Calculated properties

- InGa₂Al₃P₆ [No. 6], (010) in-plane biaxial strain of +1.5%: DFT-PBEsol volume 21.5 Å³ per atom
- HfTiO4 [I-4m2], +2% uniaxial strain along [001]: RPBE volume 13.4 Å³ per atom
- Al₆PAs₃Sb₂ [No. 156], (10-10) in-plane biaxial strain of -0.8%: DFT-PBE volume 24.9 Å³ per atom
- RuCoNi [No. 12], uniaxially strained by -1.5% along [010]: MACE-MPA-0 (machine-learned potential) volume 12.0 Å³ per atom
- Al3N2Sb [P3m1]: DFT (LDA) volume 14.9 Å³ per atom
- CaF2-type NiSi₂: rVV10 volume 13.7 Å³ per atom; vs experiment: volume 13.17 Å³/atom (diffraction)
- SnGeSiN4 [Pm], +1% uniaxial strain along [100]: DFT-PBEsol volume 12.8 Å³ per atom
- ordered Ga₀.₅Al₁.₅O₃ [No. 155]: DFT-PBEsol volume 8.9 Å³ per atom
- YSc₂Al₂N₅ [No. 107]: vdW-DF-C09 volume 11.1 Å³ per atom
- ordered Cd₀.₇₅Zn₀.₂₅Se [No. 4], uniaxially strained by +1.5% along [001]: Stillinger-Weber (force field) volume 26.6 Å³ per atom
- rock-salt VC, (001) in-plane biaxial strain of -0.8%: PET-MAD-S 1.6 (machine-learned potential) volume 8.8 Å³ per atom; vs experiment: unstrained VC (Fm-3m): volume 9.14 Å³/atom (diffraction)
- ordered Mg₀.₄Cd₀.₄Hg₀.₂Te [No. 156]: PET-OMat-S (machine-learned potential) volume 35.7 Å³ per atom
- TlMnF₃ [No. 221], uniaxially strained by +2.25% along [001]: DFT-r2SCAN volume 15.3 Å³ per atom
- Hf₂Nb₂TiC₅ [No. 107]: SCAN volume 11.4 Å³ per atom
- PtGe [No. 198]: MACE-MPA-0 (machine-learned potential) volume 16.6 Å³ per atom; vs experiment: PtGe (Pnma): volume 16.14 Å³/atom (diffraction)
- SnSi₂ [No. 225]: DFT-r2SCAN volume 23.0 Å³ per atom